{"formula": "IrSi", "sg": "P2₁3, no. 198", "xc": "rSCAN", "volume [Å³/atom]": 13.3, "measured": "IrSi (Pnma): volume = 13.99 Å³/atom (diffraction)"}
{"formula": "gamma-TiCu", "xc": "EAM (force field)", "volume [Å³/atom]": 14.8, "measured": "volume = 14.22 Å³/atom (diffraction)"}
{"formula": "SnGeSi₄O₁₂", "sg": "C2, no. 5", "case": "(001) in-plane biaxial strain of +2%", "xc": "PBE", "volume [Å³/atom]": 14.8}
{"formula": "Cu₃Zn", "sg": "R3̄m, no. 166", "xc": "PBEsol", "volume [Å³/atom]": 11.7}
{"formula": "L10 NiFe", "sg": "P4/mmm", "case": "+3% biaxial strain in the (100) plane", "xc": "PBEsol", "volume [Å³/atom]": 11.2, "measured": "unstrained NiFe (P4/mmm): volume = 11.49 Å³/atom (diffraction)"}
{"formula": "zincblende CdTe", "sg": "F4̄3m, no. 216", "case": "uniaxial strain ε = -1.6% along [001]", "xc": "PW91", "volume [Å³/atom]": 36.2, "measured": "unstrained CdTe (F-43m): volume = 34.01 Å³/atom (diffraction)"}
{"formula": "CaPd2As2", "sg": "I4/mmm", "xc": "SevenNet-0 (machine-learned potential)", "volume [Å³/atom]": 19.5}
{"formula": "Zn₃P₂", "sg": "Ia3̄, no. 206", "xc": "PET-OMat-S (machine-learned potential)", "volume [Å³/atom]": 18.8, "measured": "Zn3P2 (P42/nmc): volume = 18.59 Å³/atom (diffraction)"}
{"formula": "PtCu₆", "sg": "R3̄m, no. 166", "case": "(0001) in-plane biaxial strain of -1%", "xc": "PBEsol", "volume [Å³/atom]": 12.0}
{"formula": "Cd₂Mg₂S₃Te", "sg": "Pmmm, no. 47", "case": "8 GPa", "xc": "AM05", "volume [Å³/atom]": 19.2}
{"formula": "NaKMnF₄", "sg": "I4mm, no. 107", "xc": "PBEsol", "volume [Å³/atom]": 15.5}
{"formula": "TiNiAl2", "sg": "I4/mmm", "case": "+1.5% uniaxial strain along [001]", "xc": "MEAM (force field)", "remark": "doubtful: it relaxed to a cell whose proportions differ from the given one's by over 8%", "volume [Å³/atom]": 15.0}